Computed values

LiF (Amm2); r2SCAN; average volume per atom 10 Å³ per atom; vs lab value: LiF (Fm-3m): volume 8.17 Å³/atom (diffraction)
Lu(CN2)Cl (Fmmm); PBE; average volume per atom 20 Å³ per atom
KCrP2Se7 (C2); r2SCAN; average volume per atom 28 Å³ per atom
Mn5Ga4Al (P4/mmm); r2SCAN; average volume per atom 14 Å³ per atom
beta-cristobalite-type GeO2 (I-42d); PBE; average volume per atom 17 Å³ per atom; vs lab value: GeO2 (P42/mnm): volume 9.22 Å³/atom (diffraction)
Cs3MnFeS4 (P1); PBE; average volume per atom 35 Å³ per atom
LuIr3 (P6_3/mmc); PBE; average volume per atom 16 Å³ per atom
Co2WCl7 (P2/c); r2SCAN+U; average volume per atom 28 Å³ per atom